1. Gd2Mo2O7 (Fd-3m): PBEsol volume 12.4 Å3/atom
2. BeY2P2S (P-6m2): SevenNet-0 (machine-learned potential) volume 25.0 Å3/atom
3. AlB2-type YB2 (P6/mmm): PBEsol volume 11.8 Å3/atom; vs lab value: volume = 12.12 Å³/atom (diffraction)
4. CdCl2-type magnesium chloride, pressurized to 2 GPa: MACE-MPA-0+D3(BJ) (machine-learned potential) volume 20.6 Å3/atom; vs lab value: MgCl2 (R-3m) at ambient pressure: volume = 21.88 Å³/atom (diffraction)
5. NaSnP (P4/nmm): r²SCAN volume 26.7 Å3/atom
6. Ag5CoF8 (R-3m): PBE+U volume 16.7 Å3/atom
7. Y3Sc2AlN6 (P3m1), ordered, space group P3m1, 7% unlike pairs: PET-MAD-S 1.6 (machine-learned potential) volume 12.5 Å3/atom
8. germanium monosulfide (R3m): PET-OMat-S (machine-learned potential) volume 21.1 Å3/atom; vs lab value: GeS (Pnma): volume = 20.48 Å³/atom (diffraction)
9. Ni6Sn4C (P63/mmc): PBE volume 14.9 Å3/atom
10. GaSc2N3 (P3m1): PBE volume 13.6 Å3/atom
11. GaAlN2 (P3m1): PET-OMat-S (machine-learned potential) volume 11.2 Å3/atom
12. rhombohedral antimony, pressurized to 1.5 GPa: revTPSS volume 29.1 Å3/atom; vs lab value: Sb (R-3m) at ambient pressure: volume = 30.21 Å³/atom (299 K, diffraction)
13. ZrSiN2 (Pmmn): PBE volume 10.1 Å3/atom
14. Ba3HfTi2O9 (Pmm2), +1.6% biaxial strain in the (001) plane: PBE volume 14.1 Å3/atom
15. AgCuTa2O6 (R32): PBEsol volume 11.5 Å3/atom
16. delafossite CuAlO2 (R-3m): PBEsol volume 9.9 Å3/atom; vs lab value: volume = 10.04 Å³/atom (diffraction)
17. Mg2CdZnO4 (P4mm), under uniaxial strain of +0.8% in the [110] direction: MACE-MPA-0 (machine-learned potential) volume 11.1 Å3/atom
18. Hg5S4Te (I-4m2): PBE volume 28.9 Å3/atom
19. HgAlO2 (R-3m): r²SCAN volume 11.6 Å3/atom
20. ZnGeN2 (R3m), +2% uniaxial strain along [0001]: MACE-MPA-0+D3(BJ) (machine-learned potential) volume 12.0 Å3/atom; vs lab value: unstrained ZnGeN2 (Pna21): volume = 11.40 Å³/atom (diffraction)
21. Co5Pd3 (Pm), +0.5% (100) biaxial strain: MEAM (force field) volume 12.7 Å3/atom
22. WMo2Pt6 (C2/m), -0.8% uniaxial strain along [001]: EAM (force field) volume 15.6 Å3/atom
23. Ge2SiN4 (R3m): PET-OMAD-S (machine-learned potential) volume 9.4 Å3/atom
24. Fe6PtNi (P4/mmm): SevenNet-0 (machine-learned potential) (remark: doubtful: it relaxed to a cell whose proportions differ from the given one's by over 8%) volume 12.3 Å3/atom